First-principles data

When cubic AgCd [Pm3̄m] is calculated with GGA-PBE (remark: without LO-TO splitting), the highest phonon wavenumber at q = 0 (without LO–TO splitting) is 121 1/cm.

We ran PBE+D3(BJ) on monoclinic HfCl₄ [P2/c] (remark: without LO-TO splitting) and found that its highest phonon wavenumber at q = 0 (without LO–TO splitting) is 385 1/cm.

When an atomically thin sheet of MoS₂ (on the lattice of MoSe2) is calculated with Stillinger-Weber (force field) (remark: without LO-TO splitting), the highest phonon wavenumber at q = 0 (without LO–TO splitting) is 502 1/cm.

We ran PET-OMAD-S (machine-learned potential) on hexagonal ZnKSb [P6₃mc] (remark: without LO-TO splitting) and found that its highest phonon wavenumber at q = 0 (without LO–TO splitting) is 201 1/cm.

When orthorhombic Mo₂TaSi₆ [C222] is calculated with PET-OMat-S (machine-learned potential) (remark: without LO-TO splitting), the highest phonon wavenumber at q = 0 (without LO–TO splitting) is 417 1/cm.

We ran GGA-PBEsol on orthorhombic MoW₂Si₆ [C222] (+2.4% biaxial strain in the (100) plane, other dimensions held) (remark: without LO-TO splitting) and found that its highest phonon wavenumber at q = 0 (without LO–TO splitting) is 391 1/cm.

We ran GGA-PBE on zinc blende ZnSe [F4̄3m] (-0.5% biaxial strain in the (001) plane) (remark: without LO-TO splitting) and found that its highest phonon wavenumber at q = 0 (without LO–TO splitting) is 197 1/cm. As measured, unstrained ZnSe (zinc blende, F-43m) has a highest zone-centre phonon of 205 cm⁻¹ (powder, 300 K, Raman scattering).

We ran GGA-PBE on cubic LiIn₂Ge [F4̄3m] (remark: without LO-TO splitting) and found that its highest phonon wavenumber at q = 0 (without LO–TO splitting) is 201 1/cm.

When trigonal Pb₃S₂Se [P3̄m1] (+1.5% uniaxial strain along [0001], other dimensions held) is calculated with SevenNet-0 (machine-learned potential) (remark: without LO-TO splitting), the highest phonon wavenumber at q = 0 (without LO–TO splitting) is 217 1/cm.

We ran CHGNet 0.3.0 (machine-learned potential) on AlB2-type HfB₂ (remark: without LO-TO splitting) and found that its highest phonon wavenumber at q = 0 (without LO–TO splitting) is 768 1/cm.

We ran GGA-PBEsol on rock salt SnSb (+2.4% biaxial strain in the (001) plane, other dimensions held) (remark: without LO-TO splitting) and found that its highest phonon wavenumber at q = 0 (without LO–TO splitting) is 100 1/cm.

We ran PET-OMat-S (machine-learned potential) on cubic ordered Nb₃Al₀.₅In₀.₅ [Pm3̄] (remark: without LO-TO splitting) and found that its highest phonon wavenumber at q = 0 (without LO–TO splitting) is 267 1/cm.

We ran MACE-MPA-0 (machine-learned potential) on monoclinic ordered In₀.₅Ga₀.₅BN₂ [Pm] (remark: without LO-TO splitting) and found that its highest phonon wavenumber at q = 0 (without LO–TO splitting) is 1065 1/cm.

We ran rigid-ion Morse (force field) on CaZrO3 [P3m1] (-1% biaxial strain in the (0001) plane) (remark: without LO-TO splitting) and found that its highest phonon wavenumber at q = 0 (without LO–TO splitting) is 795 1/cm.

When LiNbO3-type TiMgO₃ [R3c] is calculated with r2SCAN+rVV10 (remark: without LO-TO splitting), the highest phonon wavenumber at q = 0 (without LO–TO splitting) is 800 1/cm. Experimentally, TiMgO3 (R-3) has a highest zone-centre phonon of 714 cm⁻¹ (powder, 293 K, Raman spectroscopy).

We ran GGA-PBE on Cd3ZnSe4 [P3m1] (remark: without LO-TO splitting) and found that its highest phonon wavenumber at q = 0 (without LO–TO splitting) is 209 1/cm.